Calculated properties

Within DFT (PBE), orthorhombic PtSi (Pnma) is found to have a ΔEf of -0.67 eV atom⁻¹. Measurements on it find a formation enthalpy of -120 kJ/mol (298.15 K). FePdPb4 (I422) was studied in PET-OMat-S (machine-learned potential), where its ΔEf equals 0.09 eV atom⁻¹. Within MACE-MPA-0 (machine-learned potential), orthorhombic Bi2Se3 (Pnma) is found to have a ΔEf of -0.39 eV atom⁻¹. In experiments on Bi2Se3 (R-3m), the formation enthalpy is -145.5 kJ/mol (298.15 K). Within DFT (r2SCAN), ferroelectric lithium tantalate (R3c) is found to have a ΔEf of -2.95 eV atom⁻¹. Experiment gives it a formation enthalpy of -1419.2 kJ/mol, or -2.9418 eV/atom (hexagonal, 298 K). Within PET-OMAD-S (machine-learned potential), ordered MgSn0.5Si0.5N2 (I-4) is found to have a ΔEf of -0.84 eV atom⁻¹. magnesium metavanadate (C2/m) was studied in MS2 (remark: doubtful: it includes the strain energy of another functional's geometry), where its ΔEf equals -2.52 eV atom⁻¹. Experiment gives MgV2O6 (C2/m) a formation enthalpy of -526.19 kcal/mol (298 K). RhTaO4 (I41md) was studied in MACE-MPA-0 (machine-learned potential), where its ΔEf equals -2.10 eV atom⁻¹. Within DFT (r2SCAN), HoBi (Fm-3m) is found to have a ΔEf of -1.18 eV atom⁻¹. When it is measured, the formation enthalpy is -224 kJ/mol (powder, 298 K, high-temperature direct synthesis calorimetry). Within PBE+D3(BJ), a sheet of In3Ga3Se2Te4 (Cm) (1 layer) is found to have a ΔEf of -0.26 eV atom⁻¹. Within SevenNet-l3i5+D3(BJ) (machine-learned potential), Cs2SBr3I3 (R3m) is found to have a ΔEf of -1.05 eV atom⁻¹. Within PET-OMat-S (machine-learned potential), TiWAl (Fmm2) is found to have a ΔEf of -0.18 eV atom⁻¹. Ta3Hf5Si8 (Pmm2) was studied in PET-OMat-S (machine-learned potential), where its ΔEf equals -0.36 eV atom⁻¹. InAlPAs (R3m) was studied in PBE+rVV10L (remark: doubtful: it includes the strain energy of another functional's geometry), where its ΔEf equals -0.30 eV atom⁻¹. MgAgN (Pnma) was studied in PET-OMAD-S (machine-learned potential), where its ΔEf equals -0.03 eV atom⁻¹. Within PET-OMAD-S+D3(BJ) (machine-learned potential), ordered In0.5Ga0.5Se0.5Te0.5 (Cm) (remark: doubtful: it relaxed to a cell whose proportions differ from the given one's by over 8%) is found to have a ΔEf of -0.32 eV atom⁻¹. Within optB88-vdW, an atomically thin sheet of W4S3O5 (Cm) (1 layer) (remark: doubtful: it includes the strain energy of another functional's geometry) is found to have a ΔEf of -1.64 eV atom⁻¹. Within DFT (PBEsol), RuNiGe2 (Pmn21) (remark: doubtful: it includes the strain energy of another functional's geometry) is found to have a ΔEf of -0.27 eV atom⁻¹. TiNbCu2 (P2/m) was studied in DFT (PBEsol), where its ΔEf equals -0.01 eV atom⁻¹. orthorhombic germanium monosulfide was studied in rev-vdW-DF2, where its ΔEf equals -0.38 eV atom⁻¹. Measurements on GeS (Pnma) find a formation enthalpy of -69 kJ/mol (298 K). An atomically thin sheet of In2AlSe3 was studied in DFT (PBEsol), where its ΔEf equals -0.54 eV atom⁻¹. Within DFT (PBEsol), an atomically thin sheet of ordered Hf0.75Zr0.25S3 is found to have a ΔEf of -1.28 eV atom⁻¹. Within r²SCAN+D3(BJ), HfGeZrTiO8 (P2) is found to have a ΔEf of -3.11 eV atom⁻¹. Ti2ReRu (Fm-3m) was studied in PET-OMat-S (machine-learned potential), where its ΔEf equals -0.56 eV atom⁻¹. Ta2NbGe6 (C222) was studied in DFT (r2SCAN) (remark: doubtful: it includes the strain energy of another functional's geometry), where its ΔEf equals -0.23 eV atom⁻¹. Within DFT (PBEsol), CrB-type calcium monosilicide is found to have a ΔEf of -0.59 eV atom⁻¹. Experimentally, CaSi (Cmcm) has a formation enthalpy of -99.2 kJ/mol (give or take 0.023, at 298 K, from vapour pressures by Knudsen effusion). Within DFT (r2SCAN), Y3NiPd2Al3 (P-6) is found to have a ΔEf of -0.80 eV atom⁻¹. A15 Zr3Au (Pm-3n) was studied in RPBE (remark: doubtful: it includes the strain energy of another functional's geometry), where its ΔEf equals -0.32 eV atom⁻¹. Within DFT (PBEsol), ordered Hf0.5Ti0.5GeSi (F222) is found to have a ΔEf of -0.55 eV atom⁻¹. Within DFT (LDA), NiAs-type SnCu (P63/mmc) is found to have a ΔEf of -0.07 eV atom⁻¹. ordered Cs0.5K0.5B3H3 (F-43m) was studied in PET-OMat-S (machine-learned potential), where its ΔEf equals -0.32 eV atom⁻¹. La2SeO6 (C2/c) was studied in DFT (PBEsol), where its ΔEf equals -2.45 eV atom⁻¹. RuCoNi2Si8 (R-3m) was studied in PET-OMat-S (machine-learned potential), where its ΔEf equals -0.38 eV atom⁻¹.